{"compound": "FeCoB2", "space_group": "I-4m2", "system": "-2.25% biaxial strain in the (001) plane, other dimensions held", "method": "LDA", "density of states within about 0.2 eV of the Fermi energy [states/eV per atom]": 0.610, "spin polarization P close to the Fermi level [%]": -39.46, "maximum spin magnetic moment on a single atom [μB]": 1.338}
{"compound": "Cs4CdAsP", "space_group": "R3m, #160", "method": "GGA-PBEsol", "remark": "doubtful", "average high-frequency dielectric constant": 5.511, "direction-averaged n(0)": 2.348}
{"compound": "LiGaO2", "space_group": "P3m1, #156", "method": "GGA-PBE", "formation energy [eV atom⁻¹]": -1.85}
{"compound": "CdZn2As2", "space_group": "P-42m", "method": "SevenNet-0 (machine-learned potential)", "remark": "without LO-TO splitting", "highest optical phonon frequency at Γ [cm-1]": 171}
{"compound": "tetragonal BaO2", "space_group": "I4/mmm, #139", "system": "+1% [100] uniaxial strain", "method": "HSE", "theoretical bandgap [eV]": 3.72}
{"compound": "MgLa2GeO6", "space_group": "P4/mmm, #123", "method": "revPBE", "theoretical bandgap [eV]": 3.09}
{"compound": "Gd2Cu9Fe3Sb7", "space_group": "P-6", "method": "PBE+U", "cell volume per atom [Å³ per atom]": 18.1}
{"compound": "Pb4SSeTe2", "space_group": "R3m, #160", "system": "biaxial ε_∥ = +2%, (0001) plane", "method": "LDA", "remark": "doubtful: the gap is so narrow that the bands may be inverted", "hole eff. mass (directional harmonic avg.) [m₀]": 0.108}
{"compound": "2H-SiGe", "method": "LDA", "G_VRH [GPa]": 62.16, "isotropic Young's modulus in the Voigt–Reuss–Hill (VRH) scheme [GPa]": 150.3, "ν_H": 0.209, "theoretical Vickers hardness (H_v, empirical model) [GPa]": 9.386, "aggregate compressional wave velocity V_P [km/s]": 6.445}
{"compound": "tetragonal BaTiO3", "space_group": "P4mm", "system": "+0.5% uniaxial strain along [001]", "method": "rigid-ion Morse (force field)", "remark": "doubtful", "E(ε) − E(0) [meV per atom]": 0.130, "uniaxial stress (tension positive) [GPa]": 0.647}
{"compound": "Zr3Sn", "space_group": "Fm-3m", "method": "r²SCAN", "frequency of the lowest Γ-point optical mode (negative values denote imaginary frequencies) [cm-1]": 121.7}
{"compound": "LaYNi2Se6", "space_group": "P4/mmm", "method": "PET-MAD-S 1.6 (machine-learned potential)", "remark": "without LO-TO splitting", "highest optical phonon frequency at Γ [cm-1]": 284}
{"compound": "HgCd7S6Se2", "space_group": "Cm, #8", "method": "LDA", "cell volume per atom [Å³ per atom]": 25.2}
{"compound": "In3Ga3WO12", "space_group": "R3, #146", "method": "optB86b-vdW", "hole eff. mass (directional harmonic avg.) [m₀]": 4.488}
{"compound": "Sn2STe", "space_group": "R-3m, #166", "method": "LDA", "single-crystal elastic constant C44 [GPa]": 53.69, "ν_H": 0.246, "aggregate compressional wave velocity V_P [km/s]": 4.044, "speed of sound (shear waves, polycrystal) [km/s]": 2.348, "Debye temperature from elastic constants [K]": 259.9}
{"compound": "HoMnSi", "space_group": "Pnma, #62", "method": "GGA-PBE", "a [Å]": 6.920, "unit cell dimension b [Å]": 4.090, "length of lattice vector c [Å]": 7.695}
{"compound": "In5BN4P2", "space_group": "P3m1", "system": "-1% biaxial strain in the (0001) plane", "method": "GGA-PBEsol", "out-of-plane strain ε_⊥ for the (0001) orientation [%]": 0.524}
{"compound": "K2PO3F", "space_group": "Pnma", "system": "+1.2% uniaxial strain along [100]", "measured": "unstrained K2PO3F (Pnma): volume 16.29 Å³/atom (diffraction)", "method": "r²SCAN", "cell volume per atom [Å³ per atom]": 16.2}
{"compound": "wurtzite InSb", "system": "-0.75% [1-100] uniaxial strain", "method": "r²SCAN", "E(ε) − E(0) [meV per atom]": 0.368, "uniaxial stress (tension positive) [GPa]": -0.458}
{"compound": "AlWMo2", "space_group": "P2/m, #10", "system": "biaxial ε_∥ = -1.6%, (100) plane", "method": "GGA-PBEsol", "cell volume per atom [Å³ per atom]": 15.0}
{"compound": "Li2CdMn3O8", "space_group": "R-3m", "system": "-1.5% biaxial strain in the (11-20) plane", "method": "GGA-PBE", "out-of-plane strain ε_⊥ for the (11-20) orientation [%]": 0.720}
{"compound": "kalsilite (KAlSiO4)", "space_group": "P63, #173", "measured": "a = 5.161, c = 8.693 Å (kalsilite, natural, X-ray diffraction), density 2.61 g/cm³ (kalsilite, hexagonal, specific gravity of mineral)", "method": "GGA-PBEsol", "a [Å]": 5.158, "length of lattice vector c [Å]": 8.807, "mass per unit volume [g/cc]": 2.588, "average nearest-neighbor distance ⟨d_NN⟩ [Å]": 1.832, "minimum first-shell coordination distance d_min of O [Å]": 1.627, "longest O bond length in the first coordination shell [Å]": 1.752}
{"compound": "PbMgZnN2", "space_group": "P2/c, #13", "method": "GGA-PBE", "mean radius of the first coordination shell around the lead site [Å]": 2.933}
{"compound": "Bi4PO4I", "space_group": "C2/m, #12", "method": "LDA", "remark": "doubtful: it includes the strain energy of another functional's geometry", "formation energy [eV atom⁻¹]": -1.05}
{"compound": "WMo3Te8", "space_group": "Pm", "method": "LDA", "cell volume per atom [Å³ per atom]": 24.5}
{"compound": "HfTi4N5", "space_group": "C2/m", "method": "GGA-PBE", "remark": "doubtful: it includes the strain energy of another functional's geometry", "formation energy [eV atom⁻¹]": -1.76}
{"compound": "Cd3Mg4S4Se3", "space_group": "R3m, #160", "system": "biaxial ε_∥ = -2.4%, (11-20) plane", "method": "PET-OMat-S (machine-learned potential)", "cell volume per atom [Å³ per atom]": 25.3}
{"compound": "HfZrW2P4", "space_group": "Pmm2, #25", "method": "r²SCAN", "a [Å]": 3.272, "unit cell dimension b [Å]": 3.402, "length of lattice vector c [Å]": 11.61, "mass per unit volume [g/cc]": 9.781, "average nearest-neighbor distance ⟨d_NN⟩ [Å]": 2.504, "minimum first-shell coordination distance d_min of W [Å]": 2.443}
{"compound": "FeSi-type RuSi", "method": "SevenNet-0 (machine-learned potential)", "cell volume per atom [Å³ per atom]": 13.0}
{"compound": "Tl2SnCl6", "space_group": "Fm-3m, #225", "method": "GGA-PBEsol", "remark": "doubtful", "hole eff. mass (directional harmonic avg.) [m₀]": 1.440}
{"compound": "Ga3PAs2", "space_group": "P3m1", "method": "GGA-PBE", "cell volume per atom [Å³ per atom]": 22.7}
{"compound": "CoPd3GeSi3", "space_group": "Pm, #6", "system": "under 2 GPa", "method": "optB86b-vdW", "density of states within about 0.2 eV of the Fermi energy [states/eV per atom]": 0.287}